When lanthanum monofluoride (LaF) (P4/nmm, #129) is calculated with r2SCAN, the mean atomic volume is 24.7 Å^3/atom. We ran r²SCAN+U on Mn₂O₃(OH) (Pm, #6) and found that its mean atomic volume is 9.0 Å^3/atom. When LaGa₂P₃ (Pmm2, #25) (treated as non-magnetic) is calculated with r²SCAN+rVV10, the mean atomic volume is 22.4 Å^3/atom. When Ti₃Mo₂Mn₄Al₃C₆ (Cmcm, #63) is calculated with PBEsol, the mean atomic volume is 10.7 Å^3/atom. When PtVSbS6 (P-1) is calculated with r²SCAN+rVV10, the mean atomic volume is 20.5 Å^3/atom. When SiB₂O₅ (P2₁, #4) is calculated with r²SCAN+rVV10, the mean atomic volume is 11.4 Å^3/atom. We ran PBEsol on TiMo₆Mn (R3̄m, #166) and found that its mean atomic volume is 14.7 Å^3/atom. We ran r²SCAN+rVV10 on Li₂MgAs₂ (C2/m, #12) and found that its mean atomic volume is 17.3 Å^3/atom. When Ru₂SiO₆ (P2₁, #4) is calculated with r2SCAN, the mean atomic volume is 11.0 Å^3/atom. When FeVSiO₅ (C2/c, #15) is calculated with r²SCAN+U, the mean atomic volume is 11.2 Å^3/atom. When LaRuF₇ (P2₁/c, #14) is calculated with r²SCAN+rVV10, the mean atomic volume is 13.8 Å^3/atom. We ran r2SCAN on perovskite praseodymium cobaltite (Pnma, #62) and found that its mean atomic volume is 10.9 Å^3/atom. Experiment gives it a volume of 10.89 Å³/atom (diffraction). When ZrTiWS₇ (Pmma, #51) is calculated with r²SCAN+rVV10, the mean atomic volume is 24.0 Å^3/atom. We ran r2SCAN on CaYCuO₃ (P2₁/m, #11) and found that its mean atomic volume is 14.9 Å^3/atom. When ordered Mg₁.₅Zn₀.₅Co (Fd3̄m, #227) is calculated with r²SCAN+rVV10, the mean atomic volume is 16.3 Å^3/atom. We ran r²SCAN+U+rVV10 on YVI₅ (C2/m, #12) and found that its mean atomic volume is 36.9 Å^3/atom.